Simulation summary

compound & symmetry & system & measured & theory & remark & result \\
\hline
MgSc$_2$HfO$_6$ & R3 & - & - & r²SCAN & doubtful & directionally averaged hole effective mass (harmonic mean) 1.431 m_e \\
Al$_5$NPAs$_3$ & R3m & - & - & PET-MAD-S 1.6 (machine-learned potential) & - & formation energy from the elements -0.58 eV/atom \\
ZnAl$_4$As$_4$S & R3m & - & - & M05 & - & computed bandgap energy 3.10 eV \\
C$_{48}$H$_{20}$Cl$_4$ & P$\bar{1}$ & - & volume 10.75 Å³/atom (200 K, diffraction) & r2SCAN+D3(BJ) & - & mean atomic volume 10.4 Å³/atom \\
LaTaN$_2$O & P4mm & - & - & WC & - & mean atomic volume 13.4 Å³/atom \\
AuZn$_5$ & F$\bar{4}$3m & - & - & r²SCAN & - & mean atomic volume 14.7 Å³/atom \\
BaMn$_2$As$_2$O & P4/mmm & UUD spin structure & - & LDA & - & magnetization M 0.34 μB/atom \\
RuCuZn$_2$ & P4/mmm & - & - & PBEsol+SOC & - & electronic density of states near the Fermi level (within about 0.2 eV) 0.404 states/eV per atom; Fermi velocity averaged over the Fermi surface 4.393 10⁵ m/s \\
IrCo$_4$Ni & P3m1 & - & - & MACE-MPA-0 (machine-learned potential) & - & frequency of the lowest Γ-point optical mode (negative values denote imaginary frequencies) 64.48 1/cm \\
Sr$_2$CrTaO$_6$ & P4/mbm & - & - & PET-OMat-S (machine-learned potential) & not the ground state & compression modulus 148 GPa \\
SnGe$_3$Si$_{10}$ & R3m & (0001)-plane biaxial strain: -1% & - & PET-OMat-S (machine-learned potential) & - & energy relative to the unstrained structure 2.351 meV per atom; mean in-plane normal stress in the tension-positive convention -1.758 GPa \\
ScRuIn$_5$ & P4/mmm & - & - & r²SCAN & - & density 7.821 g/cm^3; average nearest-neighbor distance ⟨d$_{NN}$⟩ 2.849 angstrom; cell length a 4.561 angstrom; unit cell dimension c 7.349 angstrom; average first-shell bond length around the In site 3.107 angstrom \\
TaPt6Sn & P4/mmm & - & - & PET-MAD-S 1.6 (machine-learned potential) & without LO-TO splitting & highest-frequency Γ mode without LO–TO splitting 161 1/cm \\
Sc$_2$FeC$_2$ & C2/m & - & - & r²SCAN & - & mean atomic volume 13.3 Å³/atom \\
GaBP$_2$ & R3m & same cell size and shape as GaBAs$_2$ & - & GGA-PBEsol & - & computed bandgap energy 0.68 eV \\
Cu2SnGeO6 & Pmm2 & -1% biaxial strain in the (001) plane & - & OFR2 & - & electronic density of states near the Fermi level (within about 0.2 eV) 0.468 states/eV per atom \\